1. AuCu3 (I4/mmm), +3% uniaxial strain along [001]: r2SCAN mean transverse strain -1.178 %
2. gold silver indium antimonide (Au₃AgIn₃Sb₂) (I-4m2, No. 119), (110)-plane biaxial strain: -3%: HSE06 volume 23.7 Å³/atom
3. calcium zinc germanide (CaZnGe) (P6₃/mmc, No. 194): optB88-vdW volume 21.8 Å³/atom
4. A-La₂O₃, (11-20)-plane biaxial strain: +2%: GW (G₀W₀@PBE) calculated smallest direct gap 5.818 eV; vs expt.: La2O3 (C-form, Ia-3): optical gap = 5.6 eV (film, onset of strong absorption, UV absorption edge)
5. C₄H₁₂AgN₂O₆ (C2/c, No. 15): rVV10 (remark: without LO-TO splitting) highest zone-center phonon frequency 3363 cm-1
6. SrPtPb intermetallic (P2₁3, No. 198): r2SCAN density of states within about 0.4 eV of the Fermi level 0.481 states/eV per atom
7. Hf4InBi (Cmmm): r2SCAN+rVV10 density of states within about 0.2 eV of the Fermi level 0.511 states/eV per atom
8. NiMo₇ intermetallic (P4/mmm, No. 123): EAM (force field) elastic constant C44 106.7 GPa, Poisson's ratio (Hill average) 0.290, longitudinal speed of sound in a polycrystal 6.145 km/s, transverse speed of sound in a polycrystal 3.343 km/s, elastic Debye temperature 447.5 K
9. hafnium palladium oxide (Hf₂PdO) (Cmcm, No. 63), with the lattice vectors of Hf₂PdN: HSE06 density of states within about 0.2 eV of the Fermi level 0.236 states/eV per atom
10. TaAu₅ intermetallic (Cmmm, No. 65): HSE06 (remark: without LO-TO splitting) highest zone-center phonon frequency 143 cm-1
11. face-centered cubic Xe: LDA hole mass (harmonic mean over directions) 1.007 m_e
12. Al7As3Bi4 (R3m): SevenNet-l3i5 (machine-learned potential) lowest optical phonon at the zone centre (negative if imaginary) 20.22 cm⁻¹
13. zinc indium sulfide (ZnIn₂S₄), sheet: LDA (remark: doubtful) work function 6.68 eV
14. ZrVS₃Se (Pm, No. 6): r2SCAN+rVV10 density 4.188 g/cm³, mean distance to the nearest neighbour 2.449 Å, lattice constant a 5.886 Å, lattice constant b 3.515 Å, lattice constant c 6.080 Å, β of the conventional cell 90.10 °
15. RbBrF₂ (R-3m, No. 166): r2SCAN elastic constant C44 -1.42 GPa
16. CsCl-type RhIn (Pm-3m): SevenNet-l3i5 (machine-learned potential) volume 17.1 Å³/atom; vs expt.: volume = 16.32 Å³/atom (diffraction)